At the PBE+D3(BJ) level, NbSnS2Se2 (P3m1) shows a length of lattice vector a of 3.574 Å and a lattice parameter c of 11.77 Å. At the PBE level, a sheet of GaS (under +1.2% of biaxial strain in its plane) shows a length of lattice vector a of 3.680 Å and a separation of the outermost nuclei along the surface normal of 4.626 Å. According to PBE+D3(BJ), Bi2Sb4Se6Te3 (C2/m) has a length of lattice vector a of 19.32 Å, a cell parameter along the b axis of 4.146 Å, a lattice parameter c of 13.57 Å, a density of 6.820 g/cm3, a mean nearest-neighbour (NN) spacing of 2.880 Å and a ∠(a, c) of the conventional cell of 127.9 degrees. At the PBEsol level, ordered Hf0.5Ti0.5N (P4/mmm) shows a length of lattice vector a of 3.094 Å and a lattice parameter c of 4.373 Å. According to PBE+D3(BJ), HfNbS4 (P2/m) has a length of lattice vector a of 5.725 Å, a cell parameter along the b axis of 3.440 Å, a lattice parameter c of 5.995 Å, a density of 5.621 g/cm3, a mean nearest-neighbour (NN) spacing of 2.484 Å and a ∠(a, c) of the conventional cell of 90.16 degrees. At the r2SCAN level, an atomically thin sheet of BN (boron nitride) shows a length of lattice vector a of 2.500 Å and a separation of the outermost nuclei along the surface normal of 0.000 Å. According to r2SCAN, Zn_Ga in GaAlNP (Pmm2) (1 in 8) has a length of lattice vector a of 3.414 Å, a cell parameter along the b axis of 3.542 Å, a lattice parameter c of 4.994 Å, a mean dopant-site bond length (CN = 4) of 2.219 Å and a ΔV_atom/V_atom of -0.205 %. According to PBEsol, Cd3HgZnTe5 (Cm) has a length of lattice vector a of 15.01 Å, a cell parameter along the b axis of 4.528 Å, a lattice parameter c of 11.10 Å, a density of 6.271 g/cm3, a mean nearest-neighbour (NN) spacing of 2.738 Å and a ∠(a, c) of the conventional cell of 119.4 degrees. As measured, Na2AuAs (Cmcm) has a = 8.871 Å (on the paper's own axes). At the PBE level, Na2AuAs (Cmcm) shows a length of lattice vector a of 8.927 Å, a cell parameter along the b axis of 7.081 Å and a lattice parameter c of 5.917 Å. According to PBE, La6In2CO (P4/mmm) has a length of lattice vector a of 5.172 Å and a lattice parameter c of 10.35 Å. At the PBEsol level, Ge6S3Se2Te (P3m1) shows a length of lattice vector a of 3.884 Å and a lattice parameter c of 19.39 Å. At the PBE level, P_C in cubic zirconium(IV) carbide (1 in 16) shows a length of lattice vector a of 4.749 Å, a mean dopant-site bond length (CN = 6) of 2.488 Å and a ΔV_atom/V_atom of 2.542 %.